Within PBEsol, rhombohedral HfTiSi2 in R-3m is found to have a lattice constant a of 3.786 Å and a lattice constant c of 16.58 Å.
The As_Te defect (site 2 of 4) in trigonal InGaSeTe in P3m1 (8.33% As-doped) was studied in PBE+D3(BJ), where its lattice constant a equals 4.052 Å, its lattice constant c equals 32.97 Å, its mean distance from the doped site to its 3 nearest neighbours equals 2.447 Å and its change in volume per atom equals -1.458 %.
N substituting for O in InLiO in P4/mmm (1 in 8) was studied in PBEsol, where its lattice constant a equals 3.010 Å, its lattice constant c equals 4.402 Å, its mean distance from the doped site to its 6 nearest neighbours equals 2.168 Å and its change in volume per atom equals 0.873 %.
Within PBEsol, the Ga_Cd defect (site 1 of 3) in trigonal Cd3ZnSe4 in P3m1 (sublattice concentration 1/12) is found to have a lattice constant a of 4.205 Å, a lattice constant c of 13.86 Å, a mean distance from the doped site to its 4 nearest neighbours of 2.507 Å and a change in volume per atom of -0.139 %.
The Sn_P defect (next to 3 Al and 1 In) in CuPt-ordered InAlP2 (sublattice concentration 1/14) was studied in PBEsol, where its lattice constant a equals 4.055 Å, its lattice constant c equals 19.68 Å, its mean distance from the doped site to its 4 nearest neighbours equals 2.665 Å and its change in volume per atom equals 2.466 %.
Within PBEsol, an ultrathin sheet of germanium(II) iodide is found to have a lattice constant a of 4.196 Å, a mean distance to the nearest neighbour of 2.978 Å, a height between the outermost atoms of 3.465 Å and a mean distance from I to its 3 nearest neighbours of 2.978 Å.
Within r2SCAN, MnP-type PtGe in Pnma is found to have a lattice constant a of 5.775 Å, a lattice constant b of 3.718 Å, a lattice constant c of 6.117 Å, a density of 13.54 g/cm³, a mean distance to the nearest neighbour of 2.484 Å and a shortest distance between two atoms of 2.484 Å. As measured, it has a = 5.719, b = 3.697, c = 6.084 Å (diffraction, on the paper's own axes).
tetragonal Na2Re2AsP in P4mm (+3% biaxial strain in the (001) plane) was studied in PBE, where its lattice constant a equals 4.085 Å and its lattice constant c equals 7.029 Å.
rhombohedral Bi3Sb in R3m (+1.5% biaxial strain in the (0001) plane) was studied in PBEsol, where its lattice constant a equals 4.546 Å and its lattice constant c equals 22.61 Å.
Within rev-vdW-DF2, orthorhombic lead monoselenide in Cmcm is found to have a lattice constant a of 4.284 Å, a lattice constant b of 12.01 Å, a lattice constant c of 4.467 Å, a density of 8.272 g/cm³, a mean distance to the nearest neighbour of 2.840 Å and a mean spacing of the layers of 6.002 Å. In the lab, PbSe (Fm-3m) shows a density of 8.1 g/cm³ (300 K).
tetragonal Ti2Ru2IrRhAl2 in I4mm was studied in r2SCAN, where its lattice constant a equals 4.315 Å and its lattice constant c equals 11.98 Å.
Within PBE+D3(BJ), the Ga_Sn defect in trigonal SnGeS4 in P3m1 (sublattice concentration 1/4) is found to have a lattice constant a of 3.532 Å, a lattice constant c of 11.06 Å, a mean distance from the doped site to its 6 nearest neighbours of 2.468 Å and a change in volume per atom of -4.791 %.
Within r²SCAN+rVV10, molybdic oxide-II is found to have a lattice constant a of 3.906 Å, a lattice constant b of 3.677 Å and a lattice constant c of 7.077 Å. As measured, it has a = 3.954, b = 3.687, c = 7.095 Å (on the paper's own axes).
tetragonal Al2SbAs in P-4m2 was studied in PBE, where its lattice constant a equals 4.229 Å, its lattice constant c equals 5.989 Å, its density equals 3.886 g/cm³, its mean distance to the nearest neighbour equals 2.560 Å and its mean distance from Al to its 4 nearest neighbours equals 2.592 Å.
Within PBE+D3(BJ), monoclinic Sb2AsS2 in C2/m is found to have a lattice constant a of 10.63 Å, a lattice constant b of 3.962 Å and a lattice constant c of 12.12 Å.
Ni6GeAl in P4/mmm was studied in PBE, where its lattice constant a equals 3.572 Å, its lattice constant c equals 7.149 Å, its density equals 8.222 g/cm³, its mean distance to the nearest neighbour equals 2.526 Å and its mean distance from Al to its 12 nearest neighbours equals 2.527 Å.